Computed values

PBEsol predicts that Hf3ZrPd6Ag2 in I4mm, No. 107 has a bulk modulus of 167 GPa.
HSE06+D3(BJ) predicts that elemental selenium in C2/m, No. 12 (at 1 GPa) (remark: doubtful: it relaxed to a cell whose proportions differ from the given one's by over 8%) has a volume of 23.8 Å³/atom. When Se (P21/c) at ambient pressure is measured, the volume is 30.13 Å³/atom (diffraction).
PBEsol gives Sn3Pb3Si4Ge2 in Cm, No. 8 a volume of 28.6 Å³/atom.
PBEsol predicts that Ge3Si2C in I-4m2, No. 119 (at 5 GPa) has a volume of 17.1 Å³/atom.
HSE06 predicts that Ge4MgSSe4 in R3m, No. 160 has a volume of 22.4 Å³/atom.
PET-OMat-S (machine-learned potential) gives Ca3PCl3 in Cmmm, No. 65 a formation energy of -2.14 eV/atom.
HSE06 gives iridium dinitride in P2_1/c, No. 14 (+1.5% uniaxial strain along [100]) (remark: without LO-TO splitting) a highest zone-center phonon of 954 cm-1.
PBE0 predicts that Sn2PbSiO8 in Imm2, No. 44 (on the lattice of Sn2GeSiO8) has a calculated smallest direct gap of 4.047 eV.